Simulation summary

Calculations on La2Sn2O7 (lanthanum stannate) in No. 227 with revTPSS yield an electron band mass of 0.33 m_0.
Calculations on Ag3Cu3Sn2 in No. 160 with r²SCAN yield a V/N of 16.5 Å^3/atom.
Calculations on Fe2ZnGa in No. 139 with PET-OMat-S (machine-learned potential) yield an enthalpy of formation of -0.05 eV/atom.
Calculations on monoclinic AgCNS (under uniaxial strain of +1.5% in the [100] direction) with mBEEF yield a computed minimum direct band gap of 3.055 eV.
Calculations on Ge4SSeTe2 in No. 12 with r²SCAN yield a computed minimum direct band gap of 0.306 eV.
Calculations on GaAlP2 in No. 156 ((0001) biaxial strain, ε = -2%) with GLLB-SC yield a hole conductivity effective mass (directional harmonic mean) of 0.367 m_0.
With GGA-PBEsol, we obtain for Cd8SSe7 in P3m1 a computed band gap of 0.54 eV.
With GGA-PBEsol, we obtain for triclinic magnesium pyrovanadate (under uniaxial strain of +0.5% in the [010] direction) (remark: doubtful) a hole conductivity effective mass (directional harmonic mean) of 2.478 m_0.
Calculations on KMg4Sb3 in No. 166 with r²SCAN yield an enthalpy of formation of -0.59 eV/atom.
Calculations on Rh2AgGe in No. 221 with optB88-vdW (remark: doubtful: it includes the strain energy of another functional's geometry) yield an energy relative to the Fm-3m ordering of -28.58 meV/atom.
With GGA-PBEsol, we obtain for Lu2OS2 in P21/c a hole conductivity effective mass (directional harmonic mean) of 0.669 m_0.
With HSE06+D3, we obtain for β-gallium selenide in No. 194 (under uniaxial strain of +0.5% in the [0001] direction) a threshold energy for strong absorption (10 per micrometer) of 3.623 eV, a reflectivity R(λ = 589 nm) of 21.77 %, a refractive index n (λ = 589 nm) of 2.750, an extinction coefficient at 589 nm of 0.019, a refractive index n (λ = 193 nm) of 2.035 and an extinction coefficient at 193 nm of 2.098. As measured, unstrained GaSe (phase not stated) has a refractive index of 2.94 (at 589 nm).
Calculations on InF3 (indium fluoride) in No. 167 ((0001) biaxial strain, ε = -1%) with r²SCAN (remark: doubtful: the pseudopotential, basis or grid may have caused an error) yield an energy relative to the unstrained structure of 0.685 meV/atom and an average in-plane stress (tensile positive) of -0.234 GPa.
With GGA-PBEsol, we obtain for Lu5SbBi4 in No. 87 (constrained to the Y5SbBi4 lattice) an electronic DOS in a window of about ±0.2 eV centered on the Fermi energy of 0.158 states/eV per atom.
Calculations on Ti2AlC MAX phase ((10-10) biaxial strain, ε = +3%) with r2SCAN+rVV10 yield a computed band gap of 0.00 eV. In experiments on unstrained Ti2AlC (MAX phase, P63/mmc), the band gap is 0 eV (a metal, no gap).
Calculations on Zn5Te2SSe2 in No. 1 (P1 atomic arrangement with 61% mixed pairs) with Stillinger-Weber (force field) yield an energy relative to the P1 ordering with 67% unlike pairs of 0.152 meV/atom.
With rev-vdW-DF2, we obtain for HfVSe3Te in No. 6 (spin-paired calculation) an electronic DOS in a window of about ±0.4 eV centered on the Fermi energy of 0.707 states/eV per atom and a total energy referenced to the ferromagnetically initialised calculation of 93.22 meV per V atom.
With AM05, we obtain for Ni2Al3 in No. 139 (under uniaxial strain of +1.2% in the [100] direction) an electronic DOS in a window of about ±0.2 eV centered on the Fermi energy of 0.267 states/eV per atom.
Calculations on MnAlB in No. 12 with GGA-PBEsol yield an electronic DOS in a window of about ±0.2 eV centered on the Fermi energy of 0.228 states/eV per atom, a VRH shear modulus G of 134.2 GPa, a Young's modulus (Voigt–Reuss–Hill average) of 328.0 GPa, a ν_H of 0.222, an aggregate compressional wave velocity V_P of 8.648 km/s and a shear sound speed (polycrystalline) of 5.170 km/s.
With GGA-PBEsol, we obtain for LaPt4Al2 in No. 139 an enthalpy of formation of -0.95 eV/atom.
With r²SCAN, we obtain for Sc2MnAuC in No. 123 (remark: not the ground state; doubtful) a V/N of 16.2 Å^3/atom.
With MACE-MPA-0 (machine-learned potential), we obtain for TiTaFePt in No. 216 (remark: without LO-TO splitting) a highest Γ-point phonon frequency of 198 cm⁻¹.
Calculations on ScSn2TaO6 in Fm-3m with HSE yield an enthalpy of formation of -2.29 eV/atom.
With GGA-PBEsol, we obtain for SmGd2AlN in P4/mmm an enthalpy of formation of -0.88 eV/atom.
Calculations on bixbyite indium oxide in No. 206 with GGA-PBEsol yield a computed minimum direct band gap of 1.012 eV. In the lab, it shows an optical gap of 3.7 eV (roughly, the onset of strong absorption, above a weak onset, at an unstated temperature).
With HSE, we obtain for SrPb2Br6 in No. 166 (constrained to the CaPb2Br6 lattice) (remark: doubtful) a hole conductivity effective mass (directional harmonic mean) of 2.071 m_0.
With MACE-MPA-0 (machine-learned potential), we obtain for LaNbVSi2C in No. 123 (at 5 GPa) a V/N of 16.2 Å^3/atom.
Calculations on Bi4As2Se3 in No. 164 with GAM (remark: doubtful: it includes the strain energy of another functional's geometry) yield an enthalpy of formation of -0.02 eV/atom.
With LDA, we obtain for CsH (cesium hydride) in No. 221 (remark: doubtful) a hole conductivity effective mass (directional harmonic mean) of 0.347 m_0.
Calculations on BaBi2O4 in No. 227 with GGA-PBEsol yield a V/N of 19.3 Å^3/atom.
With r²SCAN, we obtain for a sheet of HfZrS2Te2 (+1% uniaxial strain in its plane, at right angles to a shortest lattice vector) (remark: doubtful: the k-mesh, or the interpolation on it, may be too coarse) a lowest zone-centre optic mode frequency (negative when imaginary) of -108.1 cm⁻¹.
With GGA-PBEsol, we obtain for Ti4SnSiN2 in P-6m2 (remark: without LO-TO splitting) a highest Γ-point phonon frequency of 588 cm⁻¹.